Simulation summary

1. TlNa$_{9}$Cl$_{10}$ [Cmmm]: r²SCAN+rVV10 net moment 0.0 μB per atom
2. HfCo4B4 [I41/acd]: r2SCAN density 9.20 g/cm³, energy above competing phases 65 meV/atom, cohesive energy 5.98 eV/atom, states at Fermi level 0.31 per eV per atom
3. KGaGeSe4 [I-4]: r²SCAN+rVV10 volume 29 Å³ per atom
4. tetragonal strontium titanate [I4/mcm]: r2SCAN hole self-trapping energy 0.17 eV, depth of the self-trapped hole's level 0.94 eV
5. Al$_{5}$La$_{3}$O$_{12}$ garnet: r2SCAN bulk modulus 172 GPa
6. ZnDyAsO [R$\bar{3}$m]: HSE06 volume 17 Å³ per atom
7. (010)-oriented OsCoSiP$_{7}$ surface [Pc], spin-paired calculation: r2SCAN surface energy 1.5 J/m²
8. YCrO$_{4}$ (yttrium chromate(V)) [I4$_{1}$/amd]: HSE06 theoretical least direct gap 2.33 eV, density 4.33 g/cm³, energy above competing phases -14 meV/atom
9. Ag$_{2}$Sr$_{4}$KSi$_{2}$Cl$_{2}$F [R$\bar{3}$m]: r²SCAN+rVV10 density 4.04 g/cm³, cohesive energy 3.80 eV/atom, states at Fermi level 0.09 per eV per atom
10. ScGeO$_{3}$ [P$\bar{3}$1m]: r2SCAN shear modulus 53 GPa, Young's modulus 139 GPa
11. (20$\bar{1}$)-oriented monoclinic gallium telluride surface: r²SCAN+D4 surface energy 0.1 J/m²
12. (0001)-oriented Zr$_{2}$SrCN$_{2}$ surface [P$\bar{3}$m1]: r2SCAN work function 2.5 eV
13. (001)-oriented Ir$_{2}$As$_{2}$TeSe surface [P2$_{1}$]: r²SCAN+rVV10 surface energy 1.4 J/m²
14. In$_{7}$MnCdAg$_{7}$Te$_{12}$Se$_{4}$ [P1]: r²SCAN+rVV10 density 5.83 g/cm³, energy above competing phases 34 meV/atom, cohesive energy 3.08 eV/atom
15. Pt3ZnGa2 [P4/mmm], (103) surface, slab: large: r2SCAN adsorption energy of H by r2SCAN -0.19 eV, adsorption energy of CH3 by r2SCAN 0.77 eV, adsorption energy of H less that of CH3 by r2SCAN -0.96 eV
16. Pd16S7 [I-43m]: r2SCAN volume 16 Å³ per atom [experiment: volume = 15.48 Å³/atom (diffraction)]